First-principles data

crystal  symmetry  system  functional  remark  result  experiment
AlGe$_7$  P$\bar{4}$3m, no. 215  -  r2SCAN  -  volume 23.2 Å³ per atom  -
Dy$_3$Rh$_4$Ge$_{13}$  Pm$\bar{3}$n, no. 223  -  r2SCAN  -  formation energy -0.53 eV per atom  -
HgTiO3  R-3c  (01-15) surface  r2SCAN  -  surface energy 0.67 J/m²  -
WCo$_2$Be  Fm$\bar{3}$m, no. 225  (111) surface  r2SCAN  -  surface energy 3.20 J/m²  -
Ba$_2$OTe  P4/nmm, no. 129  -  HSE06  -  volume 32.2 Å³ per atom  volume = 31.49 Å³/atom (200 K, diffraction)
Ti$_2$Hg$_2$O  P$\bar{3}$m1, no. 164  -  r2SCAN  -  formation energy -1.09 eV per atom  -
InSn$_4$Bi  C2/m, no. 12  (112) surface  RPBE  -  work function 3.79 eV  -
NaSc₆HfTa₂C₆F₆  C2/m  -  r2SCAN  -  volume 13.2 Å³ per atom  -
BiW$_2$S$_4$Cl$_2$F  P1, no. 1  (01$\bar{1}$) surface  r2SCAN  perhaps lowered by a distortion  surface energy 0.88 J/m²  -
Hf$_5$InSb$_3$  P6$_3$/mcm, no. 193  (10$\bar{1}$0) surface  r2SCAN  -  surface energy 1.15 J/m²  -
silver sulfide  Cmcm, no. 63  -  HSE06  -  magnetic moment 0.00 μB per atom  -
Cu$_9$Mg$_2$InSn$_4$Te$_{16}$  P$\bar{4}$, no. 81  -  r2SCAN+rVV10  -  density 5.80 g/cm³; cohesive energy 3.31 eV/atom; states at Fermi level 0.065 per eV per atom  -
LuZr$_2$Pt$_3$Sn$_2$Bi  Imm2, no. 44  (130) surface  r2SCAN  -  surface energy 1.62 J/m²  -
TlW$_3$Te$_3$  P6$_3$/m, no. 176  (11$\bar{2}$0) surface  r2SCAN+rVV10  -  surface energy 0.33 J/m²  -
Li$_3$Al$_2$O$_4$  P$\bar{3}$m1, no. 164  -  r2SCAN  -  formation energy -2.62 eV per atom  -
Ca3NF3  Pm-3m  -  r2SCAN+rVV10  -  bulk modulus 84 GPa  -
ScS$_2$  P$\bar{1}$, no. 2  -  r2SCAN  -  density 2.99 g/cm³; energy above competing phases 71 meV/atom; cohesive energy 5.07 eV/atom  -
CsRbHg  R3m  -  vdW-DF-cx  -  volume 63.8 Å³ per atom  -
Ca$_3$Mg$_5$F$_{16}$  P2/c, no. 13  -  HSE06  -  calculated band gap 8.90 eV  -
ZrGe8Si3Se24  P1  (10-1) surface  r2SCAN+rVV10  -  surface energy 0.51 J/m²  -
PbTa$_2$PS$_2$  P$\bar{6}$m2, no. 187  -  r2SCAN  -  volume 19.8 Å³ per atom  -
BaCuO2  P4/mmm  -  r2SCAN+U  -  calculated band gap 0.47 eV  -
LuPaO$_4$  Pmmn, no. 59  -  r2SCAN  -  density 10.31 g/cm³; energy above competing phases 19 meV/atom; cohesive energy 7.64 eV/atom  -
Ni$_7$Ga$_{16}$SeS$_{32}$  C2/m, no. 12  -  r2SCAN+rVV10  -  bulk modulus 45 GPa  -
Mo$_2$Pd  P$\bar{1}$, no. 2  -  r2SCAN  -  shear modulus 74 GPa; Young's modulus 202 GPa  -
Sr$_{12}$GeAs$_3$N$_4$  P2$_1$/m, no. 11  -  r2SCAN  -  bulk modulus 50 GPa  -
Zr15Zn2AlSb2  R-3m  -  r2SCAN+rVV10  -  magnetic moment 0.00 μB per atom  -
MgIn$_{10}$Se$_{10}$S$_6$  C2/m, no. 12  -  r2SCAN+rVV10  -  formation energy -0.75 eV per atom  -
CdSiP2  Pca21  -  r2SCAN+rVV10  -  volume 21.0 Å³ per atom  -
KLiC$_2$  Pmmn, no. 59  -  r2SCAN  -  magnetic moment 0.00 μB per atom  -
NiPtO$_3$  P$\bar{1}$, no. 2  -  r2SCAN+U  the magnetic order is undecided  magnetic moment 0.40 μB per atom  -
Ac$_3$Ge$_2$C$_{12}$  P$\bar{3}$m1, no. 164  -  r2SCAN+D4  -  magnetic moment 0.00 μB per atom  -